Simulation summary

Compound; Symmetry; System; Functional; Result; experiment
Al2NP; P3m1; at 7.5 GPa; vdW-DF3-opt1; volume 14.3 Å³/atom; -
orthorhombic Mn2GeSe4; Cmmm, no. 65; at the lattice parameters of Mn2SnSe4; PBEsol; net magnetic moment μ 0.00 μB/atom; -
Ba2SrInO; P4/mmm; -; MACE-MPA-0 (machine-learned potential); "Hill shear modulus 21.17 GPa; VRH-averaged elastic modulus E 52.64 GPa; c11 54.20 GPa; c12 17.78 GPa; c13 25.99 GPa; c33 62.63 GPa"; -
CaF2; Fm-3m; -1.5% uniaxial strain along [111]; LDA; calculated Eg 7.38 eV; unstrained CaF2 (Fm-3m): band gap 12.5 eV
GaAlP2; R3m; at 6 GPa; HSE06+BSE; index of refraction n at a wavelength of 589 nm accounting for electron-hole attraction 3.292; -
monoclinic K2CdThTe2S2; P2/m, no. 10; -; EV93; "ε∞ (isotropic average) 5.280; long-wavelength refractive index n∞ averaged over polarisation directions 2.298"; -
Be2Pb2BiSb3; C2; -; MACE-MPA-0 (machine-learned potential); "Hill shear modulus 15.60 GPa; VRH-averaged elastic modulus E 42.29 GPa; Poisson's ratio (Hill) 0.356; polycrystalline longitudinal sound velocity 3.168 km s⁻¹; transverse acoustic velocity vT in polycrystalline form 1.499 km s⁻¹; θD from elastic constants 161.4 K"; -
hexagonal ScPtP; P-6m2, no. 187; -; r2SCAN; min. optical phonon freq. at Γ (imag. as negative) 53.26 cm^-1; -
monoclinic ordered CuIn0.5Ga0.5W2O8; C2, no. 5; -; HSE06; "average bond length from In to its 6 closest atoms 2.143 angstrom; average bond length from Ga to its 6 closest atoms 2.015 angstrom"; -
tetragonal CoNiCu2; I-4m2, no. 119; -; LDA; "DOS within ~0.2 eV of EF 1.286 states/eV per atom; average band velocity magnitude at EF 2.060 10⁵ m/s; degree of spin polarisation around EF -73.50 %; maximum local spin moment 1.593 Bohr magnetons"; -
tetragonal Zr2PdAs3; P-4m2, no. 115; -; HSE06; DOS within ~0.4 eV of EF 0.328 states/eV per atom; -
KO3Cl phase I; -; -; HLE16; calculated Eg 6.34 eV; band gap 8.0 eV (reflection and photoemission yield spectra)